First-principles data

With SevenNet-0 (machine-learned potential), we obtain for Ac2ZnO4 [I4/mmm] a volume of 15.1 Å³ per atom.
Calculations on C5H6N2O4 [P-1] ((010) biaxial strain, ε = +2%) with r²SCAN+D3(BJ)-ATM yield a volume of 9.5 Å³ per atom. Experimentally, unstrained C5H6N2O4 (P-1) has a volume of 9.88 Å³/atom (293 K, diffraction).
Calculations on InAg2CuBa [I4mm] with DFT (PBEsol) yield a volume of 23.5 Å³ per atom.
With r2SCAN meta-GGA, we obtain for barium azide [P21/m] a volume of 16.2 Å³ per atom.
With r2SCAN meta-GGA, we obtain for AgPdHf [I4mm] (-1% axial strain in the [110] direction) a volume of 17.4 Å³ per atom.
Calculations on NiPt2Zr3 [P21/m] with SevenNet-0 (machine-learned potential) yield a volume of 18.6 Å³ per atom.
Calculations on AuSrGe2 [Cmcm] with r2SCAN meta-GGA yield a volume of 23.0 Å³ per atom.
Calculations on Ni6PtW [P4/mmm] with EAM (force field) yield a volume of 11.6 Å³ per atom.
With DFT (PBEsol), we obtain for Hf3Ni2Si3Ge [Cm] a volume of 14.9 Å³ per atom.
With r2SCAN meta-GGA, we obtain for Zn4AgAs3 [R-3m] a volume of 19.5 Å³ per atom.
With r2SCAN meta-GGA, we obtain for SnZrPb2O6 [Pmm2] ((001) biaxial strain, ε = +1%) a volume of 14.4 Å³ per atom.
With DFT (PBEsol), we obtain for Ga5InAg [P4/mmm] ((110) biaxial strain, ε = -2.4%) a volume of 19.4 Å³ per atom.